| Compound | Space group | System | Theory | Remark | Result | measured |
|---|---|---|---|---|---|---|
| ordered In₀.₅Al₀.₅Sb₀.₅As₀.₅ | R3m | - | optB88-vdW | doubtful: it includes the strain energy of another functional's geometry | formation energy -0.3 eV per atom | - |
| ordered Cs₀.₅Rb₀.₅Br | P4/mmm | superlattice with a 1 + 1 repeat | PBEsol | - | volume 36 Å³ per atom | - |
| Al3Ga3P4As2 | Cm | 2 + 2 superlattice | PBEsol | - | electron effective mass 0.33 electron masses | - |
| Ta2AsP | Imm2 | - | PBE | - | formation energy -0.7 eV per atom | - |
| PdPtGeSi | Pm | superlattice with a 2 + 2 repeat | PET-OMAD-S (machine-learned potential) | - | volume 15 Å³ per atom | - |
| CoNiPtCu₃ | P3m1 | superlattice with a 1 + 1 repeat | r2SCAN | doubtful: it includes the strain energy of another functional's geometry | formation energy 0.0 eV per atom | - |
| PtSSe | - | 2D sheet, parallel bilayer, Se-on-S stacking | PBE+D3(BJ) | doubtful | ionization energy 6.3 eV | - |
| Ba₆PNBi₂ | P3̄m1 | superlattice with a 1 + 1 repeat | PET-OMat-S+D3(BJ) (machine-learned potential) | - | volume 38 Å³ per atom | - |
| NbNI | - | 2D sheet | PBE+D3(BJ) | - | lattice constant a 3.353 Å; mean distance to the nearest neighbour 2.351 Å; height between the outermost atoms 8.221 Å | - |
| Fe2SeTe | P-6m2 | - | PET-OMat-S (machine-learned potential) | - | volume 18 Å³ per atom | - |
| ordered Ta₀.₅Nb₀.₅N | Pmm2 | superlattice with a 2 + 2 repeat | LDA | doubtful: it includes the strain energy of another functional's geometry | formation energy -1.8 eV per atom | - |
| BiSbSTe₂ | - | 2D sheet, bilayer, one layer rotated by 180°, Te directly above Te | PBE+D3(BJ) | doubtful | ionization energy 4.9 eV | - |
| α-elemental tantalum | - | - | PBEsol | - | density of states within about 0.4 eV of the Fermi level 1.274 states/eV per atom; Drude plasma energy (mean over directions) 9.073 eV; resistivity times mean free path, ρλ (mean over directions) 4.137 10⁻¹⁶ Ω m² | plasma energy 7.2 eV (295 K, Drude fit) |
| WSTe | - | 2D sheet, 2L, θ = 180°, S atop W | LDA | - | computed smallest direct gap 0.642 eV | - |
| ordered ZrSi₀.₅Ge₀.₅O₄ | I4̄ | - | PBEsol | doubtful | hole mass (harmonic mean over directions) 1.480 m_e | - |
| Fe2CoPt3NiRh | Pm | 2 + 2 superlattice | PBE | - | computed band gap 0.0 eV | - |
| ordered NiSb₀.₂₅P₀.₂₅As₀.₅ | Pmm2 | superlattice with a 2 + 2 repeat | PBEsol | - | formation energy -0.3 eV per atom | - |
| LaYCF | R-3m | 4 + 4 superlattice | WC | doubtful: the k-mesh, or the interpolation on it, may be too coarse | density of states within about 0.4 eV of the Fermi level 0.372 states/eV per atom | - |
| CdInAlS4 | - | sheet, two layers, parallel, S over S | PBE+D3(BJ) | doubtful | ionization energy 5.1 eV | - |
| ordered In₀.₅Ga₀.₅S | - | 2D sheet, bilayer, one layer rotated by 180°, S directly above S | BLYP+D3 | doubtful | ionization energy 6.1 eV | - |
| SnPtSe₂S₂ | Cm | superlattice with a 1 + 1 repeat | LDA | doubtful: the gap is so narrow that the bands may be inverted | hole mass (harmonic mean over directions) 0.413 m_e | - |
| ZrTiTa2Si3Ge | Pm | 1 + 1 superlattice | rev-vdW-DF2 | doubtful: it includes the strain energy of another functional's geometry | formation energy -0.4 eV per atom | - |
| ordered Mg₀.₅Cd₀.₅SiAsP | P4̄ | superlattice with a 2 + 2 repeat | r2SCAN | - | formation energy -0.4 eV per atom | - |
| SrPd₂AsP | I4mm | - | MACE-MPA-0 (machine-learned potential) | - | shear modulus (Hill average) 29.42 GPa; Young's modulus (Hill average) 78.84 GPa; elastic constant C11 132.6 GPa; elastic constant C12 33.87 GPa; elastic constant C13 72.91 GPa; elastic constant C33 120.3 GPa | - |